Ac4 Be3 O9 in Amm2, orthorhombic by HSEsol -> theoretical direct gap Eg^dir 4.81 eV, theoretical fundamental gap including spin–orbit effects 4.60 eV, calculated density 7.33 g/cm³, energy relative to the most stable decomposition products 92 meV per atom
Ba8 O15 in I4mm, tetragonal by HSEsol -> theoretical direct gap Eg^dir 3.61 eV, calculated density 5.87 g/cm³, energy relative to the most stable decomposition products 3 meV per atom
antiperovskite Rb3AuO in Pm-3m by hybrid DFT (HSE06) -> theoretical direct gap Eg^dir 1.08 eV, theoretical fundamental gap including spin–orbit effects 0.94 eV
Mg2AlGe2P5 in C2221 by hybrid DFT (HSE06) -> theoretical direct gap Eg^dir 2.27 eV, theoretical fundamental gap including spin–orbit effects 2.10 eV
TlInCl2 in Amm2 by hybrid DFT (HSE06) -> theoretical direct gap Eg^dir 2.17 eV
C54 RuAl2 by hybrid DFT (HSE06) -> theoretical direct gap Eg^dir 1.71 eV, theoretical fundamental gap including spin–orbit effects 0.58 eV [measured: band gap = 0.3 eV (polycrystal, 95% dense, Arrhenius fit of resistivity above 500 K)]
In1 K1 Te2 in I4/mcm, tetragonal by r2SCAN+rVV10 -> theoretical direct gap Eg^dir 1.54 eV
Ac3 Ge1 K1 Te3 in P2_1/m, monoclinic by hybrid DFT (HSE06) -> theoretical direct gap Eg^dir 0.46 eV, theoretical fundamental gap including spin–orbit effects 0.36 eV
Bi1 Br1 Sr2 in I4_1/amd, tetragonal by r2SCAN+rVV10 -> theoretical direct gap Eg^dir 1.07 eV
O5 Sn1 Zr2 in P2_1/c, monoclinic by DFT (r2SCAN) -> theoretical direct gap Eg^dir 2.91 eV
N2 W1 Zn1 in P6_3/mmc, hexagonal by hybrid DFT (HSE06) -> theoretical direct gap Eg^dir 2.39 eV
Al1 Be1 Cu1 Hg1 Te4 in Pc, monoclinic by hybrid DFT (HSE06) -> theoretical direct gap Eg^dir 1.86 eV, theoretical fundamental gap including spin–orbit effects 1.58 eV
MoTe2O7 in P21/c by hybrid DFT (HSE06) -> theoretical direct gap Eg^dir 3.54 eV, theoretical fundamental gap including spin–orbit effects 3.51 eV
β′-As2Te3 in P2_1/m, monoclinic by r2SCAN+rVV10 -> theoretical direct gap Eg^dir 0.43 eV [measured: As2Te3 (C2/m): band gap = 1.0 eV (298 K)]
CsMgBi in P63/mmc by hybrid DFT (HSE06) -> theoretical direct gap Eg^dir 0.63 eV
Ca1 Mn2 P2 in P-3m1, trigonal by hybrid DFT (HSE06) -> theoretical direct gap Eg^dir 1.54 eV